hafnium germanate (HfGeO4) (space group No. 115) by revTPSS (remark: doubtful: it includes the strain energy of another functional's geometry) → formation enthalpy -2.40 eV atom⁻¹
Os2MgZn4Ga (space group R-3m) by WC → calculated band-gap energy 0.00 eV
Br1 Cl1 K2 (space group No. 166), uniaxial strain ε = +3% along [11-20] by GGA-PBE → calculated lowest direct band-gap energy E_dir 4.455 eV
Ag1 I3 K2 (space group No. 164) by r²SCAN → formation enthalpy -1.31 eV atom⁻¹
Cu4 In6 K1 (space group No. 187) by DFT-LDA (remark: doubtful) → N(E) within ~0.4 eV of E_F 0.337 states/eV per atom
As1 Cu2 Mn2 Sb1 (space group No. 99), uniaxial strain ε = -1.2% along [001] by GGA-PBEsol (remark: not the ground state) → atomic volume 15.2 A^3/atom
Al1 N3 Sc2 (space group No. 71), biaxially strained by +3% in the (001) plane by CHGNet 0.3.0+D3(BJ) (machine-learned potential) → lowest q = 0 optical phonon frequency ν_opt (minus sign if imaginary) 97.10 cm⁻¹
Mo2 S5 Te3 W2 (space group No. 8) by PBE+D3(BJ) → minimum first-shell distance around Mo 2.403 Å, longest Mo bond length in the first coordination shell 2.732 Å
Ba1 O6 Pb1 Sn2 (space group No. 123), applied [110]–[001] shear of +2.4% by GGA-PBEsol → ΔE vs. the undeformed cell 2.013 meV atom⁻¹, shear stress 2.072 GPa
K2NaMoF6 (space group Fm-3m) by GGA-PBE → formation enthalpy -2.64 eV atom⁻¹
Mo2 S1 Se2 Te1 (space group No. 6) by GW (G0W0 from PBE) → calculated band-gap energy 0.98 eV
Al1 Hf1 (space group No. 187) by GGA-PBEsol → N(E) within ~0.4 eV of E_F 0.946 states/eV per atom
SiBr4 (space group P21/c), at 0.5 GPa by rev-vdW-DF2 → electron band mass 0.59 m_e
Al1 B1 N1 P1 (space group No. 8), uniaxial strain ε = +1% along [001] by r²SCAN → longest B bond length in the first coordination shell 1.982 Å, average strain perpendicular to the loading direction -0.277 %
Cd1 Co4 Mg1 O8 (space group No. 216) by CHGNet 0.3.0 (machine-learned potential) → atomic volume 10.4 A^3/atom
Co3 Fe3 Pt2 (space group No. 115) by PET-OMat-S (machine-learned potential) → elastic stiffness coefficient c44 105.6 GPa
AuCu3-type YSn3 (space group Pm-3m) by rSCAN (remark: doubtful: it includes the strain energy of another functional's geometry) → formation enthalpy -0.40 eV atom⁻¹; vs measured: formation enthalpy -209.2 kJ/mol, or -0.5421 eV/atom (calorimetry)
Au8Sb3As (space group P4mm) by SevenNet-l3i5 (machine-learned potential) → atomic volume 20.9 A^3/atom
Al1 In2 N3 (space group No. 63) by GLLB-SC → electron band mass 0.15 m_e
wurtzite SiGe (space group P63mc), +2.4% uniaxial strain along [11-20], other dimensions held by Tersoff (force field) → lowest q = 0 optical phonon frequency ν_opt (minus sign if imaginary) 123.2 cm⁻¹
Ga3AlO6 (space group Cm), -1.6% biaxial strain in the (001) plane by HSE06@PBE → calculated band-gap energy 4.68 eV; vs measured: Al0.5Ga1.5O3 (alloy, monoclinic beta, C2/m): band gap 5.15 eV (film, XPS energy loss onset)
Ge1 Si5 Ti1 W2 (space group No. 107), biaxially strained by +3% in the (001) plane, cell otherwise fixed by GGA-PBE → calculated band-gap energy 0.00 eV
monoclinic tungsten diphosphide by GGA-PBE → N(E) within ~0.2 eV of E_F 0.279 states/eV per atom
Mg1 S2 Zn1 (space group No. 115) by SevenNet-0 (machine-learned potential) (remark: without LO-TO splitting) → top zone-centre optical mode 313 cm⁻¹